Calculated properties

When PbH2GeO4 [I-42d] is calculated with PBEsol, the enthalpy of formation is -1.40 eV atom⁻¹.

We ran r2SCAN on HfPd2 [I4/mmm] and found that its volume is 16.8 A^3/atom.

We ran PBEsol+U on ZrTiO4 [Pc] and found that its electron effective mass m* is 1.71 m_e.

When Li2NiZrO4 [C2/m] (-2.4% uniaxial strain along [010]) is calculated with PW91, the magnetic moment per atom is 0.25 μ_B/atom.

When TaMoGeSi3 [Amm2] is calculated with LDA, the calculated band gap E_g is 0.00 eV.

When CoVAsO6 [Cc] is calculated with HSE06, the magnetic moment per atom is 0.33 μ_B/atom.

When GeSnO4 [P-4m2] (on the lattice of HfSnO4) is calculated with HSE06@PBE, the calculated band gap E_g is 1.13 eV.

We ran PBEsol on a 2D sheet of Ti3SnSe8 (-1% biaxial strain in its plane) and found that its work function Φ is 5.26 eV.

When SrPbF4 [P4/mmm] (on the lattice of SrCaF4) is calculated with HSE06, the calculated smallest direct gap is 6.404 eV.

We ran rigid-ion Morse (force field) on orthorhombic tridymite (SiO2) [C2221] and found that its volume is 15.2 A^3/atom. In experiments on SiO2 (C2221), the volume is 15.08 Å³/atom (diffraction).

When ordered Ge0.5Si0.5O2 [Cc] (+1.6% biaxial strain in the (001) plane, other dimensions held) is calculated with PBEsol, the electron effective mass m* is 0.58 m_e.

When ScS [Fm-3m] (on the lattice of LaS) is calculated with PBE, the average distance from each atom to its closest neighbor is 2.939 Å and the mean distance between the scandium site and the 6 closest atoms is 2.939 Å.

We ran PBE on LiCaMg2 [P4/mmm] (+3.6% biaxial strain in the (001) plane, other dimensions held) and found that its calculated band gap E_g is 0.00 eV.

When ordered Sc0.5In0.25Al0.25N [Cmmm] (+1% uniaxial strain along [100]) is calculated with PBE, the calculated band gap E_g is 0.90 eV.

We ran PBE on SnFCl [P4/nmm] and found that its volume is 20.3 A^3/atom. In experiments on SnFCl (Pnma), the volume is 22.59 Å³/atom (diffraction).

We ran PBEsol on Ga6AlP3As4 [R3m] (-1% biaxial strain in the (0001) plane) and found that its calculated band gap E_g is 1.03 eV.

We ran rSCAN on ScTiAl2O6 [P-3m1] and found that its magnetic moment per atom is 0.10 μ_B/atom.

When LaSb [Fm-3m] (on the lattice of YSb) is calculated with PBEsol, the calculated band gap E_g is 0.00 eV. Experiment gives unstrained LaSb (NaCl type, Fm-3m) a band gap of 0 eV (a metal, no gap).

When NiVAs2 [Pmn21] is calculated with PBEsol, the enthalpy of formation is -0.41 eV atom⁻¹.

When 3R-WS2 (-4.5% biaxial strain in the (0001) plane, other dimensions held) is calculated with PBE+D3(BJ), the average distance from each atom to its closest neighbor is 2.379 Å, the shortest bond length from W to its first coordination sphere is 2.379 Å and the longest W bond length in the first coordination shell is 2.380 Å.

We ran HSE06@PBE on W3MoO12 [Pmm2] (+2.4% uniaxial strain along [010]) and found that its calculated smallest direct gap is 1.944 eV.

We ran r2SCAN on HInO2 [Pmn21] (at 10 GPa) and found that its calculated band gap E_g is 3.01 eV. As measured, HInO2 (Pmn21) has an optical gap of 3.7 eV (at an unstated temperature, by diffuse reflectance, on a powder).

We ran MACE-MPA-0 (machine-learned potential) on ordered Zr0.25Ti0.75Si [Cmc21] and found that its volume is 15.6 A^3/atom.

When CoPtCu [P3m1] is calculated with MACE-MPA-0 (machine-learned potential), the volume is 13.2 A^3/atom.